Computed values

Cd2SeTe (R3m) was studied in PBE0@PBE, where its calculated band gap equals 1.6 eV.
Measurements on TiNi2Ga (Fm-3m) find a volume of 12.71 Å³/atom (diffraction). Within rev-vdW-DF2, Heusler TiNi2Ga (Fm-3m) is found to have a volume of 13 Å³/atom.
When unstrained TiO2 (rutile, P42/mnm) is measured, the smallest direct gap is 3.2 eV. rutile (titanium dioxide) (-3% (001) biaxial strain) was studied in PBE, where its calculated smallest direct gap equals 1.790 eV.
trigonal ZrSi3C2Ge2 (P3m1) was studied in GFN1-xTB (tight binding), where its volume equals 17 Å³/atom.